Simulation summary

famatinite-type In0.25Ga0.75P by PET-OMAD-S (machine-learned potential) -> mean atomic volume 21.3 Å³/atom
Cr in Im-3m by LAK -> mean atomic volume 11.7 Å³/atom [experiment: volume = 11.99 Å³/atom (diffraction)]
CaPb3Se4 in No. 221 by PBE -> mean atomic volume 29.2 Å³/atom
YSi2 in P6/mmm by LDA -> mean atomic volume 18.1 Å³/atom [experiment: volume = 17.71 Å³/atom (diffraction)]
rutile magnesium fluoride by optB88-vdW -> mean atomic volume 11.4 Å³/atom [experiment: volume = 10.87 Å³/atom (diffraction)]
Nowotny–Juza lithium zinc arsenide by LDA -> mean atomic volume 16.2 Å³/atom
wurtzite aluminum nitride, -1.2% biaxial strain parallel to (0001) by MEAM (force field) -> mean atomic volume 10.3 Å³/atom [experiment: unstrained AlN (P63mc): volume = 10.43 Å³/atom (diffraction)]
AlB3N4 in No. 115, -2.25% biaxial strain parallel to (100) by PBEsol -> mean atomic volume 6.6 Å³/atom
ZnTe in F-43m by PET-MAD-S 1.6 (machine-learned potential) -> mean atomic volume 28.5 Å³/atom [experiment: volume = 28.22 Å³/atom (diffraction)]
InCl in Cmcm by PET-OMAD-S (machine-learned potential) -> mean atomic volume 27.7 Å³/atom [experiment: InCl (P213): volume = 29.56 Å³/atom (diffraction)]
wurtzite magnesium telluride by PET-OMAD-S (machine-learned potential) -> mean atomic volume 33.3 Å³/atom [experiment: volume = 33.00 Å³/atom (diffraction)]
hawleyite (cadmium sulfide), +2% biaxial strain parallel to (111) by PBEsol -> mean atomic volume 25.4 Å³/atom [experiment: unstrained CdS (F-43m): volume = 24.81 Å³/atom (diffraction)]
BeZnS2 in No. 115, -1.2% uniaxial strain parallel to [001] by SCAN -> mean atomic volume 16.8 Å³/atom
antiperovskite potassium auride oxide, at 1.5 GPa by MACE-MPA-0 (machine-learned potential) -> mean atomic volume 27.4 Å³/atom [experiment: K3AuO (Pm-3m) at ambient pressure: volume = 28.78 Å³/atom (diffraction)]
Ta2WN3 in No. 189 by MACE-MPA-0 (machine-learned potential) -> mean atomic volume 11.0 Å³/atom
TaNbN in No. 129 by WC -> mean atomic volume 12.9 Å³/atom